Within DFT-PBEsol, orthorhombic In<sub>3</sub>AlSbAs<sub>3</sub> (Pmm2) is found to have a θ<sub>D</sub> from the mean sound velocity of 243.9 K.
Al3GaPAs3 (R3m) was studied in DFT-PBEsol, where its θ<sub>D</sub> from the mean sound velocity equals 390.8 K.
Within PET-OMAD-S (machine-learned potential), KNaLi2Be4Sb4 (C2/m) is found to have a θ<sub>D</sub> from the mean sound velocity of 284.8 K.
orthorhombic Nb<sub>3</sub>Mo (Cmcm) was studied in DFT-PBEsol, where its θ<sub>D</sub> from the mean sound velocity equals 278.4 K. In experiments on Nb3Mo (alloy, Im-3m), the Debye temperature is 305 K (calorimetric, low-temperature specific heat).
monoclinic Al<sub>4</sub>N<sub>3</sub>P (Cm) was studied in DFT-PBEsol, where its θ<sub>D</sub> from the mean sound velocity equals 744.9 K.
tetragonal Ti<sub>2</sub>HfZn (I4/mmm) was studied in DFT-PBEsol, where its θ<sub>D</sub> from the mean sound velocity equals 320.9 K.
Within DFT-PBEsol, orthorhombic Ti<sub>4</sub>CoPd (Cmmm) is found to have a θ<sub>D</sub> from the mean sound velocity of 424.9 K.
orthorhombic TaNb<sub>3</sub>Ni<sub>2</sub> (Amm2) was studied in MACE-MPA-0 (machine-learned potential), where its θ<sub>D</sub> from the mean sound velocity equals 251.7 K.
Within DFT (r2SCAN), Ag2SbS3 (Imm2) is found to have a θ<sub>D</sub> from the mean sound velocity of 160.6 K.
Within PET-OMAD-S (machine-learned potential), triclinic WAlS<sub>3</sub>O (P-1) is found to have a θ<sub>D</sub> from the mean sound velocity of 384.1 K.
rhombohedral Cd<sub>3</sub>Mg<sub>2</sub>SeTe<sub>4</sub> (R3m) was studied in DFT-PBEsol, where its θ<sub>D</sub> from the mean sound velocity equals 169.9 K.
Within DFT-PBEsol, In4P3Sb (Amm2) is found to have a θ<sub>D</sub> from the mean sound velocity of 256.2 K.
monoclinic BaAgSbSe<sub>3</sub> (P2<sub>1</sub>/m) was studied in DFT-PBEsol, where its θ<sub>D</sub> from the mean sound velocity equals 203.1 K.
Within DFT-PBEsol, rhombohedral MgCdSn<sub>2</sub>O<sub>6</sub> (R3) is found to have a θ<sub>D</sub> from the mean sound velocity of 500.4 K.
cubic Cs<sub>4</sub>IF<sub>3</sub> (Pm-3m) was studied in PET-OMAD-S (machine-learned potential), where its θ<sub>D</sub> from the mean sound velocity equals 139.1 K.
Within DFT-PBEsol, monoclinic Sr<sub>2</sub>PdPtP<sub>2</sub> (Pc) is found to have a θ<sub>D</sub> from the mean sound velocity of 292.4 K.